Calculated properties

formula & symmetry & system & theory & remark & result & lab value \\
\hline
CaPbS$_2$ & R$\bar{3}$m, no. 166 & Sc incorporated on the Ca sublattice, substituted fraction x = 1/7 & GGA-PBEsol & - & ΔE$_{sub}$ 1.12 eV & - \\
SnC$_7$ & P$\bar{4}$3m, no. 215 & - & r²SCAN & - & lattice parameter a 4.016 Å & - \\
perovskite MgGeO$_3$ & - & - & GGA-PBEsol & doubtful & hole effective mass (harmonic mean over directions) 1.393 m_e & - \\
Al$_2$Rh & P4/mmm, no. 123 & neutral missing Rh atom, supercell size: 24 atoms, chemical potential limit: Al-rich & GGA-PBE & - & ΔE$_f$ 0.69 eV & - \\
TaNbRu$_3$Co$_3$ & P4mm, no. 99 & - & r²SCAN & - & mean density of states in a window of roughly ±0.4 eV centred on E$_F$ 1.036 states/eV per atom & - \\
CsOs$_2$O$_6$ & I4$_1$/amd, no. 141 & neutral missing Cs atom, supercell of 36 atoms & GGA-PBEsol & doubtful: the average over energy may be far from the value at the Fermi level itself, and can even change the other way & mean density of states in a window of roughly ±0.4 eV centred on E$_F$ 0.602 states/eV per atom & - \\
Ga2SeS & P-6m2 & Br substituting for S, 12.5% Br & rev-vdW-DF2 & doubtful: the moment doesn't fit the electron count, so bands are partly filled on this k-mesh & net spin magnetization integrated over the cell 0.667 μB; maximum spin magnetic moment on a single atom 0.047 μB & - \\
orthorhombic PtSi(100) surface & - & 5.6 Å thin film & GGA-PBEsol & - & work function Φ 5.13 eV & PtSi (Pnma): work function = 5.4 eV (300 K) \\
InGa$_4$Sb$_5$(11$\bar{2}$0) surface & R3m, no. 160 & 6.7 Å thin film & GGA-PBE & - & mean nearest-neighbour distance 2.705 Å; height difference between the highest and lowest nuclei in the film 5.301 Å; smallest interatomic separation 2.669 Å & - \\
3R-CaSi2 & R-3m & (10-11) surface, 9.7 Å film & GGA-PBEsol & - & mean nearest-neighbour distance 2.576 Å; height difference between the highest and lowest nuclei in the film 7.345 Å; smallest interatomic separation 2.357 Å & - \\
GaAl$_4$Sb$_5$ & Cm, no. 8 & neutral missing Sb atom (next to 3 Al and 1 Ga), 50-atom cell, chemical potentials of the pure elements & LDA & doubtful: it includes the strain energy of another functional's geometry & ΔE$_f$ 3.91 eV & - \\
Au2O3 & Fdd2 & neutral O vacancy (3-fold site), 30-atom cell & HSE06@PBE & - & computed maximum gap around the Fermi energy 1.469 eV; computed energy separation between the highest filled and lowest empty states 1.469 eV & - \\
4H-Ag(0001) surface & - & 11.8 Å thin film & MS2 & - & mean density of states in a window of roughly ±0.2 eV centred on E$_F$ 0.288 states/eV per atom & - \\
Mo$_2$Co & I4/mcm, no. 140 & - & GGA-PBEsol & - & elastic stiffness c33 469.1 GPa; elastic stiffness c44 133.2 GPa & - \\
cubic GaSb(110) surface & - & 12.8 Å thin film & WC & - & ionization potential 4.48 eV & ionisation energy = 4.76 eV (single crystal, (110) face, photoelectric threshold) \\
Na$_3$PN$_2$O$_6$ & Imm2, no. 44 & - & HSE06 & doubtful: it includes the strain energy of another functional's geometry & mixing energy relative to NaNO$_2$ and NaPO$_2$ in the Imm2 structure 5.225 meV atom⁻¹ & - \\
2H-WSSe & P63mc & sheet, 3 layers & PBE+D3(BJ) & - & cleavage energy E$_{cl}$ 0.67 J m-2 & - \\
L21 VMn$_2$Si(110) surface & - & 7.9 Å thin film & GGA-PBE & doubtful & work function Φ 4.49 eV & - \\
Ga$_3$AsSb$_2$ & I$\bar{4}$m2, no. 119 & neutral antisite Sb on the Ga sublattice (next to 4 Sb), 30-atom cell, chemical potentials of the pure elements & PET-OMAD-S (machine-learned potential) & - & ΔE$_f$ 1.38 eV & - \\
Mg$_3$Sn$_2$SiN$_6$ & P31m, no. 157 & - & PBE+D3 & - & average volume per atom 13.2 Å^3/atom & - \\
zincblende CdO(110) surface & - & 10.8 Å thin film & PBE+D3 & - & CBM depth below vacuum 5.26 eV & - \\
Mg$_2$ZnO$_3$ & Immm, no. 71 & - & GGA-PBE & - & lattice parameter a 3.031 Å; cell parameter along the b axis 4.277 Å; unit cell dimension c 9.077 Å; mass density 4.572 g/cm3; mean nearest-neighbour distance 2.125 Å; smallest interatomic separation 2.119 Å & - \\
SnGeSe2 & Pmn21 & - & HSE06@PBE & doubtful & computed maximum gap around the Fermi energy 1.088 eV; computed energy separation between the highest filled and lowest empty states 1.088 eV & - \\
MgCd3O4 & Amm2 & (010) surface, 4.3 Å film & PET-MAD-S 1.6+D3(BJ) (machine-learned potential) & - & surface energy 2.54 J m-2 & - \\
Sc$_3$YAl$_2$N$_6$ & C2, no. 5 & Cd incorporated on the Al sublattice (6-fold site), substituted fraction x = 1/6 & GGA-PBE & - & lattice parameter a 5.444 Å; cell parameter along the b axis 9.715 Å; unit cell dimension c 5.468 Å; mean distance between the dopant and its 6 nearest neighbours 2.384 Å; per-atom volume change ΔV/V$_0$ 1.644 % & - \\
TiTaSi$_4$ & Amm2, no. 38 & neutral missing Ti atom, supercell of 30 atoms & r²SCAN+rVV10 & - & mean density of states in a window of roughly ±0.4 eV centred on E$_F$ 0.308 states/eV per atom & - \\
CsKPtCl$_3$Br$_3$(11$\bar{2}$0) surface & R3m, no. 160 & 11.2 Å thin film & HSEsol & - & CBM depth below vacuum 4.74 eV & - \\
hexagonal Gd$_2$O$_3$(0001) surface & - & 5.8 Å thin film & GGA-PBEsol & - & surface energy 0.87 J m-2 & - \\
NaMnO$_2$ & P$\bar{1}$, no. 2 & - & r²SCAN & - & maximum spin magnetic moment on a single atom 3.588 μB & ordered moment = 2.92 μB (for Mn, neutron powder diffraction) \\
SnGeO$_4$(010) surface & Cmmm, no. 65 & 16.4 Å thin film & r²SCAN & - & ionization potential 7.62 eV & - \\
NbC & Immm, no. 71 & - & GGA-PBE & - & average volume per atom 11.4 Å^3/atom & NbC (Fm-3m): volume = 11.16 Å³/atom (diffraction) \\
L21 TaRu$_2$Al & - & - & PET-OMat-S (machine-learned potential) & - & average volume per atom 14.8 Å^3/atom & - \\